Computed values

compound; symmetry; case; method; remark; result; expt.
W-Mo-Co compound WMoCo; Imm2; -; DFT-LDA; doubtful: it includes the strain energy of another functional's geometry; enthalpy of formation 0.25 eV atom⁻¹; -
cadmium hafnium oxide Cd6HfO8; Fm-3m; at 2 GPa; r²SCAN; -; calculated band gap Eg 0.73 eV; -
mercury oxide HgO; P3221; -; r2SCAN-L; -; effective mass of electrons 1.84 m_0; -
titanium tantalum tin sulfide TiTaSnS6; Cm; -; rVV10; -; mean density of states in a window of roughly ±0.2 eV centred on EF 0.289 states/eV per atom; -
hafnium titanium zirconium silicide HfTiZr4Si4; P4/m; -; r²SCAN; doubtful; unit-cell edge length c 3.730 Å; -
potassium oxide K2O; -; two-dimensional structure, at the lattice parameters of Tl2O; CHGNet 0.3.0+D3(BJ) (machine-learned potential); without LO-TO splitting; maximum zone-center phonon frequency (no LO-TO splitting) 297 1/cm; -
manganese iron silicide MnFe3Si4; R3; (0001) biaxial strain, ε = +1.6%; PBEsol+DMFT; -; "max. long-lived d moment (PM state) 0.596 Bohr magnetons; largest instantaneous d-shell magnetic moment 1.911 Bohr magnetons; m*/m_band 1.544"; -
D022-type Ni3Al; -; -; EAM (force field); -; bulk modulus B0 200 GPa; Ni3Al (L1_2, Pm-3m): bulk modulus = 173.9 GPa
rhenium tungsten molybdenum selenide ReWMo2Se8; Imm2; -; r2SCAN+D3(BJ); -; mean density of states in a window of roughly ±0.4 eV centred on EF 0.223 states/eV per atom; -
C10H4Br2N4S4; P21/c; at 4 GPa; DFT-LDA; -; V/N 12.0 Å³ per atom; C10H4Br2N4S4 (P21/c) at ambient pressure: volume = 15.41 Å³/atom (296 K, diffraction)
HfZrTi2S4Se4; C2/m; -; DFT-LDA; -; calculated band gap Eg 0.00 eV; -
Ni-Pt-Al compound Ni4PtAl3; P4/mmm; -; PET-OMat-S (machine-learned potential); -; bulk modulus B0 177 GPa; -
palladium selenide Pd2Se3; R-3m; at 2 GPa; HSE; -; calculated band gap Eg 0.00 eV; -
Ta-Fe compound Ta3Fe; Pm-3n; -; PET-OMat-S (machine-learned potential); -; V/N 16.4 Å³ per atom; -
Mn-Pd compound MnPd11; Immm; (001) biaxial strain, ε = +1.6%; GGA-PBEsol; not the ground state; V/N 14.6 Å³ per atom; -
potassium zinc hydride K2ZnH4; I4/mmm; -; GGA-PBEsol; -; "shear modulus (VRH average) 17.95 GPa; VRH-averaged elastic modulus E 43.29 GPa; elastic constant C11 51.73 GPa; elastic constant C12 19.99 GPa; elastic constant C13 11.91 GPa"; -